1. hexagonal close-packed Lu, uniaxial [11$\bar{2}$0] strain of -0.75%: HSE06 volume per atom 30.5 Å³ per atom; vs expt.: unstrained Lu (P63/mmc): volume 29.50 Å³/atom (diffraction)
2. YGe$_2$ (space group I4$_1$/amd): r2SCAN+SOC volume per atom 21.6 Å³ per atom
3. Li2PdSe2 (space group Cmc21): HISS calculated smallest direct gap 2.444 eV
4. FeB-type ZrGe, at a pressure of 8 GPa: r²SCAN maximum first-shell bond length around germanium 2.988 Å, dilatation ΔV/V -5.242 %